Simulation summary

| Formula | Symmetry | experiment | Method | Result |
|---|---|---|---|---|
| MgAgZnAl2 | I4mm | - | r2SCAN meta-GGA | mean Bader basin volume V_Bader of Mg 7.5 Å³; mean Bader basin volume V_Bader of Ag 30.2 Å³; mean Bader basin volume V_Bader of Zn 25.0 Å³; mean Bader basin volume V_Bader of Al 14.0 Å³ |
| Nb2PdS5 | C2/m, #12 | band gap = 0 eV (a metal, no gap) | HSE06 hybrid DFT | computed E_g 0.00 eV |